DFT results

HSEsol predicts that AlGa$_{3}$Sb$_{4}$ in R3m, #160 has a calculated lowest direct bandgap of 0.884 eV.
DFT-HSE06 gives Al$_{3}$N$_{8}$Ta$_{3}$ in Pm, #6 (on the lattice of Al3V3N8) a calculated lowest direct bandgap of 2.866 eV.
HSE06@PBE predicts that ClNPbZn in P3m1, #156 has a calculated lowest direct bandgap of 2.693 eV.
GW (G0W0 from PBE) predicts that YAlInN3 in P3m1 has a calculated lowest direct bandgap of 2.717 eV.
GLLB-SC gives Cs2ZrI6 in Fm-3m (+1.6% biaxial strain in the (001) plane) a calculated lowest direct bandgap of 3.073 eV.
PBE+D3(BJ) gives AgBr$_{4}$Sc in P2/m, #10 (-2.4% uniaxial strain along [001], other dimensions held) a calculated lowest direct bandgap of 1.331 eV.
HSE06@PBE predicts that Cl$_{8}$CsRb in Pc, #7 (+1.5% biaxial strain in the (100) plane) has a calculated lowest direct bandgap of 3.872 eV.
GW (G0W0 from PBE) gives 2H-SSeW in P6$_{3}$mc, #186 (remark: doubtful) a calculated lowest direct bandgap of 2.195 eV. Experiment gives SSeW (alloy, P63/mmc) an optical gap of 1.77 eV (1 layer, micro-photoluminescence peak).